{"formula": "CsGeBrCl₂", "sg": "Cm", "xc": "r2SCAN meta-GGA", "directional harmonic mean hole mass ⟨1/mh*⟩⁻¹ [m₀]": 0.216, "ΔH_mix relative to CsGeCl₃ (R3m) and CsGeBr₃ (R3m) [meV/atom]": 1.784}
{"formula": "TaNbRu₂ intermetallic", "sg": "P4/mmm", "case": "(110) surface, 10.7 Å thick film", "xc": "r2SCAN meta-GGA", "γ_surf [J/m^2]": 2.53}
{"formula": "gallium aluminum nitride GaAl₂N₃", "case": "slab model of the (010) surface, parent-cubic {110} orientation, thickness of about 14 Å, with replacement of the outermost aluminum by scandium", "xc": "DFT (PBE)", "ionization potential [eV]": 3.37}
{"formula": "SnSi7", "sg": "P-43m", "case": "neutral Sn vacancy, 32-atom cell", "xc": "DFT (PBE)", "remark": "doubtful: the moment doesn't fit the electron count, so bands are partly filled on this k-mesh", "net μ_spin per cell [μB]": 0.664, "largest single-site spin moment (m_max) [μB]": 0.040}
{"formula": "GaSn", "sg": "I-4m2", "case": "(100) surface, 8.3 Å film", "xc": "DFT-LDA", "remark": "doubtful: it includes the strain energy of another functional's geometry", "γ_surf [J/m^2]": 0.60}
{"formula": "zirconium titanium silicide ZrTi₃Si₄", "sg": "Pm", "case": "neutral Zr-on-Ti antisite (site 2 of 3), vs. pure elements, 32 atoms/cell", "xc": "DFT (PBE)", "formation energy [eV]": -0.10}
{"formula": "PtPd₂Hg intermetallic", "sg": "C2/m", "case": "(010) surface, 8.7 Å thick film", "xc": "DFT (PBE)", "γ_surf [J/m^2]": 1.20}
{"formula": "InGaSeTe", "sg": "R3m", "case": "2D sheet, number of layers: 3", "xc": "HSE06@PBE", "remark": "doubtful", "ionization potential [eV]": 5.06}
{"formula": "magnesium metasilicate", "sg": "C2/m", "experimental value": "MgSiO3 (enstatite (orthorhombic), Pbca): formation enthalpy -1545.6 kJ/mol (298.15 K)", "xc": "WC", "remark": "doubtful: it includes the strain energy of another functional's geometry", "formation energy from the elements [eV per atom]": -2.81}
{"formula": "cadmium manganese telluride CdMnTe₂", "sg": "R3m", "case": "(11-20) surface, 9.2 Å thick film", "xc": "DFT (PBE)", "remark": "not the ground state", "magnetization M [μB per atom]": 1.25}
{"formula": "B11 ZrAg(001)", "case": "19.6 Å thick film", "xc": "r2SCAN+rVV10", "γ_surf [J/m^2]": 2.69}
{"formula": "C₂GeSi₅(010)", "sg": "Cm", "case": "10.6 Å thick film", "xc": "DFT (PBE)", "mean nearest-neighbour distance [Å]": 1.908, "distance between the top and bottom atomic planes of the slab [Å]": 9.711, "shortest interatomic distance [Å]": 1.533}
{"formula": "tantalum tetratelluride(100)", "sg": "P4/mcc", "case": "13.3 Å thick film", "experimental value": "bulk TaTe4 (P4/mcc): band gap 0 eV (metallic, no gap)", "xc": "r2SCAN meta-GGA", "theoretical energy gap [eV]": 0.00}
{"formula": "scandium aluminum gallium nitride Sc₂AlGaN₄", "sg": "Cm", "xc": "DFT-LDA", "formation energy from the elements [eV per atom]": -1.62}
{"formula": "elemental silver(11-20)", "sg": "R-3m", "case": "4.3 Å thick film", "xc": "r2SCAN meta-GGA", "density of electronic states g(E) within roughly 0.2 eV on either side of the Fermi level [states/eV per atom]": 0.300}
{"formula": "Zr2CN", "sg": "P4/mmm", "case": "neutral N vacancy, 32-atom cell, from the pure elements", "xc": "MACE-MPA-0 (machine-learned potential)", "formation energy [eV]": 3.58}